Calculated properties

Calculations on AlKSe2O8 [C2/m] with PBEsol yield a θD from elastic constants of 357.7 K.
With HSE06, we obtain for CuScY [I4mm] a lowest Γ-point phonon frequency excluding acoustic modes (imaginary reported as negative) of 113.9 1/cm.
Calculations on SnAlZr4 [I422] with HSE06 yield a DOS within ~0.2 eV of EF of 0.541 states/eV per atom.
Calculations on w-boron nitride with r2SCAN yield an average κL at room temperature of 651.8 W m⁻¹ K⁻¹, a lattice thermal conductivity perpendicular to the c axis at room temperature of 665.5 W m⁻¹ K⁻¹, a c-axis phonon thermal conductivity κph at room temperature of 624.4 W m⁻¹ K⁻¹ and a κl,avg (300 K, no isotope scattering) of 1281 W m⁻¹ K⁻¹. Experiment gives BN (P63/mmc) a thermal conductivity of 4.8 W/(m K) (along c, 295 K, time-domain thermoreflectance). Experiment gives BN (cubic, F-43m) a thermal conductivity of 6 W/(cm K) (300 K). Experiment gives BN (hexagonal, P63/mmc) a thermal conductivity of 400 W/(m K) (in the basal plane).
With PBEsol, we obtain for CaBaAsBr [R-3m] an atomic volume of 33.6 Å^3/atom.
Calculations on InHg2AuTe4 [I-42m] with r2SCAN (remark: without LO-TO splitting) yield a highest optical phonon frequency at Γ of 160 1/cm.
Calculations on sodium hydrosulfide (NaHS) [P21/m] with TPSS yield an atomic volume of 17.4 Å^3/atom.
Calculations on HfTiGe2Si2 [C2] with OFR2 (remark: doubtful: it includes the strain energy of another functional's geometry) yield a ΔHf of -0.43 eV atom⁻¹.